Calculated properties

## Y2Si3 in Imm2
MACE-MPA-0 (machine-learned potential) results
remark: without LO-TO splitting
maximum zone-center phonon frequency (no LO-TO splitting): 439 cm-1

## magnesium fluorotitanate in Fm-3m
HSE06 results
average volume per atom: 14.3 Å3/atom

## Pd7Ga in Fm-3m
rev-vdW-DF2 results
density of states N(E) averaged over approximately E_F ± 0.2 eV: 1.353 states/eV per atom

## 3R-molybdenum(IV) selenide in R3m, +1.2% biaxial strain parallel to (0001)
HSE06+D3(BJ) results
theoretical minimum direct energy gap: 1.772 eV
expt.: unstrained MoSe2 (P63/mmc): smallest direct gap 1.47 eV (single crystal, optical absorption)

## ordered Na0.5Li0.5O in P63/mmc
LDA results
electron effective mass m*: 0.56 m₀

## Si4GeSn3 in R3
BLYP results
density of states N(E) averaged over approximately E_F ± 0.2 eV: 0.307 states/eV per atom

## Cs2AlH5 in P4/mmm
GW (G0W0 from r²SCAN) results
theoretical minimum direct energy gap: 4.841 eV

## HfSnGe2O8 in Imm2
r2SCAN results
electron effective mass m*: 0.29 m₀

## CaLa2Cd3 in P4/mmm, on the lattice of CaLa2Zn3
PBEsol results
lowest ω_opt(Γ) (< 0 if imaginary): 71.07 cm-1

## rhombohedral trinickel carbide, +1% biaxial strain parallel to (10-10)
HSEsol results
theoretical E_g: 0.00 eV

## NiPtTe10 in C2/m
SOGGA results
theoretical E_g: 0.00 eV

## HfNbC2 in R-3m, +1% biaxial strain in the (11-20) plane
HSEsol results
theoretical E_g: 0.00 eV

## Ag2CdSiS4 in Pmn21, +1.2% biaxial strain parallel to (010)
MACE-MPA-0+D3(BJ) (machine-learned potential) results
average volume per atom: 22.2 Å3/atom

## CaHfN2 in I41/amd
LDA results
remark: doubtful: it includes the strain energy of another functional's geometry
ΔH_f: -1.90 eV per atom

## RaSrSTe in R3m
rSCAN results
directional harmonic mean hole mass ⟨1/m_h*⟩⁻¹: 0.523 m₀

## IrAsTe in Pmn21, +1% biaxial strain parallel to (100)
PBEsol results
E(ε) − E(0): 3.262 meV atom⁻¹
average of the two in-plane principal stresses (tension taken as positive): 2.463 GPa